- Mg(H5O2)F3·4H2O (space group P-1, no. 2): r2SCAN+D3 volume 7.9 Å³ per atom
- LiMnSi2O6 (space group Cmc21, no. 36): r2SCAN+U+rVV10 largest atomic moment 3.24 μB, magnetisation 0.00 T, lead of parallel spins over the best other order -3 meV per magnetic atom
- CsNaPt (space group Pnma, no. 62): a learned potential, on a structure that the potential relaxed and DFT didn't volume by a learned potential, on a structure that it relaxed and DFT didn't 29.93 Å³ per atom, formation energy by a learned potential, on a structure that it relaxed and DFT didn't 0.050 eV per atom, energy above rivals by a learned potential, on a structure that it relaxed and DFT didn't 175 meV per atom
- NiTeO3 (nickel tellurite) (space group Pnma, no. 62): r2SCAN+rVV10 formation energy -1.16 eV per atom
- NaLaSe2 (space group Fd-3m): DFT-PBE magnetic moment 0.00 μB per atom
- TlBi2O6 (space group P42/mnm, no. 136): DFT-r2SCAN density 9.11 g/cm³, energy above competing phases 37 meV/atom, cohesive energy 3.55 eV/atom, states at Fermi level 0.15 per eV per atom
- CsLaTe2 (space group R-3m, no. 166): DFT-PBE formation energy -1.50 eV per atom
- FeRhF6 (space group R-3, no. 148): DFT-r2SCAN largest atomic moment 3.97 μB, magnetisation 0.60 T, lead of parallel spins over the best other order 2 meV per magnetic atom
- Y2PtSn (space group Amm2, no. 38): a learned potential, on a structure that the potential relaxed and DFT didn't volume by a learned potential, on a structure that it relaxed and DFT didn't 24.12 Å³ per atom, formation energy by a learned potential, on a structure that it relaxed and DFT didn't -1.039 eV per atom, energy above rivals by a learned potential, on a structure that it relaxed and DFT didn't 55 meV per atom
- OsO2F (space group C2, no. 5): r2SCAN+rVV10 volume 11.7 Å³ per atom
- NaBa2Fe3O9 (space group P63/mmc, no. 194): r2SCAN+U calculated least direct gap 0.78 eV
- TeO2 (tellurium dioxide) (space group P3121, no. 152): DFT-r2SCAN magnetic moment 0.00 μB per atom
- rock-salt EuS (space group Fm-3m): DFT-r2SCAN volume 25.3 Å³ per atom; vs measured: volume 26.58 Å³/atom (diffraction)
- FePt3H (space group Pm-3m, no. 221): DFT-r2SCAN density 17.16 g/cm³, energy above competing phases 158 meV/atom, cohesive energy 4.89 eV/atom, states at Fermi level 0.44 per eV per atom
- KFeCl3 (space group Pnma, no. 62): r2SCAN+U (remark: the magnetic order is undecided) largest atomic moment 3.57 μB, magnetisation 0.00 T, lead of parallel spins over the best other order 0.0 meV per magnetic atom; vs measured: ordered moment 4.1 μB (for Fe, 4.2 K, neutron powder diffraction)
- KFe4Sb12 skutterudite: DFT-r2SCAN volume 23.3 Å³ per atom
- TiSnS3 (space group Pnma, no. 62): r2SCAN+rVV10 density 4.36 g/cm³, energy above competing phases 87 meV/atom, cohesive energy 4.55 eV/atom, states at Fermi level 0.13 per eV per atom
- Ti6BiSb (space group Pmna): DFT-PBE shear modulus 21 GPa, Young's modulus 58 GPa
- Mn5N3 (space group I4/mmm, no. 139): DFT-r2SCAN density 6.13 g/cm³, cohesive energy 4.32 eV/atom, states at Fermi level 0.307 per eV per atom
- CsSnICl2 (space group Cm, no. 8): DFT-HSE06 calculated band gap 1.82 eV
- NaBaAs (space group P4/nmm, no. 129): r2SCAN+rVV10 magnetic moment 0.00 μB per atom
- hexagonal lanthanum bromide: DFT-r2SCAN shear modulus 15 GPa, Young's modulus 39 GPa
- SrBi2O6 (space group P63/mcm, no. 193): an optimally tuned hybrid (PBE-based) tuned share of exact exchange at short range 20.4 %, spread of the Wannier function that it's tuned on 0.93 Å²
- AcCuSe2 (space group P21/c): DFT-HSE06 calculated band gap 1.77 eV
- YFe8Co4 (space group I4/mmm, no. 139): DFT-r2SCAN formation energy -0.10 eV per atom
- NdYOs3Si3 (space group P4/nmm, no. 129), NM calculation: DFT-r2SCAN formation energy -0.75 eV per atom
- LuSbTe (space group P4/nmm): DFT-r2SCAN shear modulus 35 GPa, Young's modulus 89 GPa
- La2CuZrO6 (space group P21/c): r2SCAN+rVV10 magnetic moment 0.00 μB per atom
- Lu2UO6 (space group P42/mnm, no. 136): DFT-PBE magnetic moment 0.00 μB per atom
- B2As (space group C2/m, no. 12): DFT-HSE06 calculated least direct gap 2.54 eV
- RhAl5 (space group I4/mcm, no. 140): DFT-PBE calculated band gap 0.00 eV
- AgHgSBr (space group Pmma): r2SCAN+rVV10 calculated band gap 1.60 eV